{"formula": "cristobalite-type AlPO4", "sg": "I-4, tetragonal", "xc": "MACE-MPA-0 (machine-learned potential)", "formation energy per atom [eV atom⁻¹]": -2.84, "lab value": "AlPO4 (phase not stated): formation enthalpy = -1733 kJ/mol (298 K)"}
{"formula": "schafarzikite-type ZnSb2O4", "case": "tin dopant on an antimony site, 1 in every 8 substituted", "xc": "DFT-PBEsol", "remark": "doubtful", "net μ_spin per cell [Bohr magnetons]": 1}
{"formula": "Al9Mo2TaTi4", "sg": "Pmmm, orthorhombic", "xc": "r2SCAN+rVV10", "remark": "doubtful: it includes the strain energy of another functional's geometry", "formation energy per atom [eV atom⁻¹]": -0.35}
{"formula": "Mg3Zn2O5", "sg": "C2/m", "case": "neutral O vacancy (next to 2 Mg and 4 Zn), 30-atom cell, from the pure elements", "xc": "PBEsol+D3(BJ)", "remark": "doubtful: it includes the strain energy of another functional's geometry", "formation energy [eV]": 5.41}
{"formula": "HfAgRbTe3", "sg": "P2_1/m, monoclinic", "xc": "DFT-PBEsol", "length of lattice vector a [Å]": 9.019, "unit-cell edge length b [Å]": 4.165, "c-axis lattice parameter [Å]": 10.79, "theoretical density [g/cm3]": 6.694, "average distance from each atom to its closest neighbor [Å]": 2.932, "β angle of the conventional unit cell [°]": 112.4, "lab value": "a = 8.953, b = 4.196, c = 10.817 Å (diffraction structure determination, on the paper's own axes)"}
{"formula": "ordered Cd0.5Zn0.5TiO3", "sg": "R3, rhombohedral", "case": "copper dopant on a zinc site, 1 in every 4 substituted", "xc": "PET-OMat-S (machine-learned potential)", "substitutional energy [eV]": 2.24}
{"formula": "AlCuPt2", "sg": "P4/mmm, tetragonal", "case": "neutral vacant copper site, 32-atom supercell, referenced to the pure elements", "xc": "PET-OMat-S (machine-learned potential)", "formation energy [eV]": 1.05}
{"formula": "Cu2AgCl3", "sg": "I-4m2, tetragonal", "case": "(100) face, 3.8 Å thin film", "xc": "DFT-PBEsol", "average distance from each atom to its closest neighbor [Å]": 2.250, "slab thickness between the outermost nuclei [Å]": 4.270, "minimum interatomic distance [Å]": 2.188}
{"formula": "TiMg2SiO6", "sg": "R3, rhombohedral", "case": "gallium dopant on a silicon site, 1 in every 4 substituted", "xc": "DFT-PBE", "remark": "doubtful: it includes the strain energy of another functional's geometry", "substitutional energy [eV]": 4.45}
{"formula": "ordered Hf0.5Zr0.5Se2", "sg": "P2/c, monoclinic", "case": "two-dimensional crystal, 2-layer slab", "xc": "r2SCAN+D3(BJ)", "cleavage energy Ecl [J/m2]": 0.36}
{"formula": "ordered Hf0.5Ti0.5C", "sg": "R-3m, rhombohedral", "case": "(11-20) face, 9.4 Å thin film", "xc": "DFT-PBE", "electronic density of states near the Fermi level (within about 0.2 eV) [states/eV per atom]": 0.343}
{"formula": "ZrSi5N8", "sg": "I-4, tetragonal", "case": "neutral vacant nitrogen site (next to 3 Si), 28-atom host supercell", "xc": "TPSS", "net μ_spin per cell [Bohr magnetons]": 1, "highest spin magnetic moment among all atomic sites [Bohr magnetons]": 0.201}
{"formula": "PdNi", "case": "(110) film, about 9 Å thick ({100} on the underlying cubic axes), with Pt for the outermost Pd", "xc": "WC", "total magnetic moment per atom [Bohr magnetons per atom]": 0.54}
{"formula": "ScSb2Se4Br", "case": "two-dimensional crystal", "xc": "rev-vdW-DF2", "ionization potential (IP) [eV]": 5.37}
{"formula": "Al3P2As", "sg": "P3m1, trigonal", "case": "(11-20) face, 7.8 Å thin film", "xc": "DFT-HSE06", "electron affinity [eV]": 4.14}
{"formula": "AlGaSe3", "sg": "Cm, monoclinic", "case": "(010) face, 7.6 Å thin film", "xc": "DFT-PBEsol", "ionization potential (IP) [eV]": 5.34}